Computed values

When AlAgTa (I4mm, No. 107) is calculated with PET-OMat-S (machine-learned potential), the volume is 17 Å3/atom.
We ran r²SCAN on AuPdRuV (Pmmm, No. 47) (remark: doubtful) and found that its volume is 15 Å3/atom.
We ran r2SCAN+D3(BJ) on epsilon-indium(II) selenide (P-6m2, No. 187) (uniaxial strain ∥ [0001]: +0.8%) and found that its volume is 30 Å3/atom.
We ran r²SCAN on Ba2Ga4TeSe7 (Pm) and found that its volume is 30 Å3/atom.
When α-elemental tin (Fd-3m, No. 227) (at a pressure of 2 GPa) is calculated with GGA-PBEsol, the volume is 33 Å3/atom. Experiment gives Sn (Fd-3m) at ambient pressure a volume of 34.19 Å³/atom (diffraction).
When CuPdAsS (P4/nmm, No. 129) is calculated with HSE06, the volume is 21 Å3/atom.
We ran PET-OMat-S (machine-learned potential) on pyrite-type MgSe2 (Pa-3, No. 205) and found that its volume is 23 Å3/atom.
We ran HSE06 on InK2TlCl4 (P2/m, No. 10) and found that its volume is 33 Å3/atom.
We ran r²SCAN on Hf6PtAl2 (P-62m) (at 6 GPa) and found that its volume is 19 Å3/atom.
We ran LDA on VWIrAu (Pmmm) and found that its volume is 14 Å3/atom.
When L21 InPd2Sc is calculated with GGA-PBEsol, the volume is 17 Å3/atom.
We ran r²SCAN on Al2ZnMgSr (I-4m2, No. 119) and found that its volume is 23 Å3/atom.
We ran CHGNet 0.3.0 (machine-learned potential) on Ni2BaP2 (I4/mmm, No. 139) and found that its volume is 19 Å3/atom.
When indium gallium zinc oxide (InGaZnO4) (R3m, No. 160) (-2% (11-20) biaxial strain) is calculated with GGA-PBEsol, the volume is 11 Å3/atom.
When AuNi2Si (P4/mmm, No. 123) is calculated with r²SCAN, the volume is 12 Å3/atom.
We ran HSE06 on InMgBr2Cl (P4/mmm, No. 123) and found that its volume is 28 Å3/atom.
We ran GGA-PBEsol on Cu3SbTe2S2 (Cmm2, No. 35) and found that its volume is 23 Å3/atom.
We ran GGA-PBEsol on RuFe2Nb9 (C2/m, No. 12) and found that its volume is 16 Å3/atom.
We ran BLYP on Zr3Ta3CN2 (P3m1, No. 156) and found that its volume is 16 Å3/atom.
When InPd6Hf (P4/mmm, No. 123) is calculated with HISS, the volume is 16 Å3/atom.
We ran PET-OMat-S (machine-learned potential) on ordered Mg0.75Hg0.25Te (P-43m, No. 215) and found that its volume is 35 Å3/atom.
We ran sX-LDA on BiLi2AsO6 (C2, No. 5) and found that its volume is 10 Å3/atom.
We ran r²SCAN on RhZr2Hf (P4/mmm, No. 123) and found that its volume is 20 Å3/atom.
We ran HSE06 on GeSi3C3Sn (Cm, No. 8) and found that its volume is 14 Å3/atom.